Calculated properties

Calculations on Ba₂Ni₅Ge₄ [C2/m] (+1.6% biaxial strain parallel to (010), zero out-of-plane strain) with PET-OMat-S (machine-learned potential) yield an energy relative to the unstrained cell of 4.728 meV/atom and a mean in-plane stress, positive in tension of 2.109 GPa.
With PBEsol, we obtain for Ag5NiSn2 [Pm] a computed band gap of 0.00 eV.
Calculations on Y₂O₃ (yttrium sesquioxide) [P4₂/nnm] with r2SCAN yield a density of 4.983 g/cm³, a mean distance to the nearest neighbour of 2.303 Å, a lattice constant a of 5.320 Å, a lattice constant c of 5.317 Å and a shortest distance from Y to another atom of 2.303 Å. As measured, Y2O3 (cubic, Ia-3) has a density of 5 g/cm³.
Calculations on YTaBr₇Cl [P1] ((100) in-plane biaxial strain of +1.2%) with PET-OMat-S+D3(BJ) (machine-learned potential) yield an energy relative to the unstrained cell of 0.591 meV/atom and a mean in-plane stress, positive in tension of 0.229 GPa.
With PBE+D3(BJ), we obtain for Sc2In2Te3 [R-3m] a density of 5.647 g/cm³, a mean distance to the nearest neighbour of 2.951 Å, a lattice constant a of 4.050 Å, a lattice constant c of 43.60 Å and a mean distance from the In site to its 12 nearest neighbours of 3.617 Å.
Calculations on GeSi₄C₅ [P3m1] ((0001) in-plane biaxial strain of +0.5%) with PBEsol yield a hole mass (harmonic mean over directions) of 0.565 m_e, an energy relative to the unstrained cell of 0.992 meV/atom and a mean in-plane stress, positive in tension of 2.926 GPa.
Calculations on YSc3AlInN6 [Pmm2] with LDA yield a computed band gap of 0.70 eV.
Calculations on L10 AuCu [P4/mmm] (-1% biaxial strain in the (001) plane) with r2SCAN (remark: without LO-TO splitting) yield a top optical phonon of 193 cm-1.
With PBE+D3, we obtain for Ag₂PbGeO₄ [P3̄m1] (P = 4 GPa) a density of states within about 0.2 eV of the Fermi level of 0.350 states/eV per atom.
With vdW-DF-C09, we obtain for BiSe [P63mc] a density of states within about 0.2 eV of the Fermi level of 0.718 states/eV per atom and an energy relative to the P-3m1 structure of 349.0 meV/atom.
With LDA, we obtain for Sn₂SeTe [P4mm] a computed band gap of 0.00 eV.
Calculations on an atomically thin sheet of MgSn₂O₃ (+1% uniaxial strain along the shortest lattice vector) with PBE yield an ionization energy of 4.90 eV.
Calculations on PtCuAl [P3m1] with MACE-MPA-0 (machine-learned potential) yield an energy of formation of -0.36 eV/atom.
With PBE, we obtain for BiVC₂ [P6₃mc] (remark: doubtful: the gap is so narrow that the bands may be inverted) a hole mass (harmonic mean over directions) of 0.442 m_e.
With r2SCAN+rVV10, we obtain for RuRh [P3m1] (remark: doubtful: it includes the strain energy of another functional's geometry) an energy of formation of 0.01 eV/atom.
With GFN1-xTB (tight binding), we obtain for SiGe [Imm2] (-2% biaxial strain in the (001) plane) a volume of 22.5 Å³/atom.
Calculations on TiSi₂C₂Sn [P3m1] (P = 8 GPa) with PBE (remark: doubtful) yield a spin polarisation near the Fermi level of 26.72 %.
Calculations on Ru2MnSn [Fm-3m] with PBEsol (remark: not the ground state) yield an elastic constant C12 of 179.4 GPa, an elastic constant C44 of 128.3 GPa, a largest spin moment on one atom of 3.069 μB, a Poisson's ratio (Hill average) of 0.308, a longitudinal speed of sound in a polycrystal of 5.749 km/s and a transverse speed of sound in a polycrystal of 3.027 km/s. In experiments on it, the ordered moment is 3.4 μB (for Mn, 15 K, neutron powder diffraction).
Calculations on Mn2FeGe [Ama2] (-4.5% uniaxial strain along [001], other dimensions held) with PBE (remark: doubtful) yield an energy relative to the unstrained cell of 28.28 meV/atom.
Calculations on an atomically thin sheet of CrSbS₃ (chromium antimony trisulfide) (under an in-plane biaxial strain of +2.4%) with CHGNet 0.3.0 (machine-learned potential) yield an energy relative to the unstrained cell of 2.942 meV/atom and a mean in-plane stress, positive in tension of 0.540 N/m.
Calculations on NiRu [P4/mmm] with PBE yield a resistivity times mean free path, ρλ (in the basal plane) of 4.419 10⁻¹⁶ Ω m² and a resistivity times mean free path, ρλ (along c) of 4.543 10⁻¹⁶ Ω m².
Calculations on HfZrO₄ (hafnium zirconate) [P4̄m2] with AM05 yield a volume of 11.0 Å³/atom.
Calculations on Rb₄Mn₃O₆ [P1̄] with r2SCAN yield a largest spin moment on one atom of 3.530 μB.
With r2SCAN, we obtain for ZrHfSi4 [C2/m] (on the lattice of ZrTiSi4) a mean distance to the nearest neighbour of 2.525 Å and a mean distance from the Hf site to its 10 nearest neighbours of 2.738 Å.
With PBEsol, we obtain for ZrTiN2 [P4/mmm] an elastic constant C13 of 123.0 GPa, an elastic constant C33 of 601.1 GPa, an elastic constant C44 of 138.3 GPa, a Poisson's ratio (Hill average) of 0.242, a longitudinal speed of sound in a polycrystal of 8.839 km/s and a transverse speed of sound in a polycrystal of 5.156 km/s.
With PET-OMat-S (machine-learned potential), we obtain for Co₃Ni₂Si₁₀ [Immm] an energy of formation of -0.44 eV/atom.
Calculations on Rb₂SeBr₆ [Fm3̄m] with PBEsol yield an energy of formation of -1.09 eV/atom.
Calculations on Hf₉Mo₃CrAs [P6₃/mmc] with PBE yield a volume of 19.9 Å³/atom.
Calculations on Mo₄S₄Se₃Te [P3m1] ((0001) in-plane biaxial strain of +0.75%) with GFN1-xTB (tight binding) (remark: doubtful: it relaxed to a cell whose proportions differ from the given one's by over 8%) yield a computed band gap of 0.07 eV.
With PBE+D3(BJ), we obtain for GaB₃As₂Sb₂ [P3m1] a density of states within about 0.2 eV of the Fermi level of 0.056 states/eV per atom.
Calculations on CoPt [Pm-3m] with PBE yield a volume of 13.7 Å³/atom. Experiment gives CoPt (P4/mmm) a volume of 13.34 Å³/atom (diffraction).
With SevenNet-0 (machine-learned potential), we obtain for MgPb [P4/mmm] (+1.2% biaxial strain in the (001) plane) (remark: doubtful: it relaxed to a cell whose proportions differ from the given one's by over 8%; without LO-TO splitting) a top optical phonon of 133 cm-1.